DFT results

| crystal | space group | case | theory | remark | result | experiment |
|---|---|---|---|---|---|---|
| A15 V₃Co | - | +0.8% biaxial strain in the (001) plane | PBEsol | - | strain energy Es 2.299 meV atom⁻¹; average in-plane normal stress (+ tensile, − compressive) 3.804 GPa | - |
| CuAu-I-type Ga₂SbAs | - | +1.6% biaxial strain in the (100) plane | WC | - | theoretical E_gap 0.00 eV | unstrained GaAs0.5Sb0.5 (alloy, F-43m): band gap = 0.81 eV |
| potassium sodium lithium oxide KNa₂LiO₂ | I4mm | - | r2SCAN | without LO-TO splitting | highest-frequency Γ mode without LO–TO splitting 878 cm-1 | - |
| intermetallic TaHf₅ | P6̄2m | on the lattice of ScHf5 | r2SCAN | - | ⟨dNN⟩ 3.101 Å; mean bond length between the Ta site and its 12 nearest neighbours 3.145 Å | - |
| potassium yttrium zirconium oxide KYZr₂O₆ | P4/mmm | - | WC | doubtful: it includes the strain energy of another functional's geometry | heat of formation -3.24 eV atom⁻¹ | - |
| Hg₂TeS | Fmmm | at 4 GPa | PBEsol | - | volume 23.0 Å3/atom | - |
| lithium manganese oxide LiMn₂O₄ | Imma | - | PBE+U | - | heat of formation -2.08 eV atom⁻¹ | LiMn2O4 (Fd-3m): formation enthalpy = -1381 kJ/mol (298 K) |
| cubic perovskite BaZrO₃ | - | +1% biaxial strain in the (110) plane | PBEsol | without LO-TO splitting | highest-frequency Γ mode without LO–TO splitting 495 cm-1 | unstrained BaZrO3 (cubic perovskite, Pm-3m): highest zone-centre phonon = 520 cm⁻¹ (ceramic, IR spectroscopy) |
| rutile TiO2 | P42/mnm | +2.4% uniaxial strain along [001], other dimensions held | PET-OMAD-S (machine-learned potential) | - | strain energy Es 8.355 meV atom⁻¹; σ_uniaxial (tensile > 0) 10.62 GPa | - |
| In₃GaSe₂S₂ | P3m1 | +1.5% biaxial strain in the (0001) plane | LDA | - | volume 25.8 Å3/atom | - |
| SnSi₂Ge₃ | P3m1 | -0.5% biaxial strain in the (0001) plane | PET-OMAD-S (machine-learned potential) | - | volume 23.3 Å3/atom | - |
| hexagonal YSi₂ | - | - | MACE-MPA-0 (machine-learned potential) | - | volume 19.3 Å3/atom | volume = 17.71 Å³/atom (diffraction) |